DFT results

Mg2SeTe in P4/mmm by PBEsol => volume 23.1 Å³/atom
GaCl2I in C2/m by LDA (remark: doubtful: it relaxed to a cell whose proportions differ from the given one's by over 8%) => volume 30.6 Å³/atom
Na2TeBr4I2 in I4/m by MACE-MPA-0 (machine-learned potential) => volume 40.7 Å³/atom
Y2N in R-3m by rVV10 => volume 21.2 Å³/atom
Ru2Co2Ni in P2/m, -3% biaxial strain in the (001) plane by r²SCAN => volume 11.6 Å³/atom
CsKTe in F-43m by mBEEF => volume 54.2 Å³/atom
ZnNbCu4 in F-43m by r²SCAN => volume 13.0 Å³/atom
Sc3ZnAlIn in I4/mmm by BEEF-vdW => volume 20.3 Å³/atom
VMoSi4 in C2/m by HSE06 => volume 12.9 Å³/atom
BeCu2PbTe4 in I-4 by PBEsol => volume 27.1 Å³/atom
BaN6 in P21/m by HSE06 => volume 16.5 Å³/atom
SrMg2P2O8 in P-3 by r²SCAN => volume 14.3 Å³/atom
HfZrAl in P63/mmc by r2SCAN+rVV10 => volume 20.0 Å³/atom
NbRuRhPt in Pmmm by PBEsol => volume 14.5 Å³/atom
ordered V2Te0.25Se0.75 in I4mm by rVV10 => volume 17.2 Å³/atom
orthorhombic nickel monogermanide, +0.8% biaxial strain in the (010) plane by r2SCAN+SOC => volume 13.4 Å³/atom [lab value: unstrained NiGe (Pnma): volume 13.40 Å³/atom (diffraction)]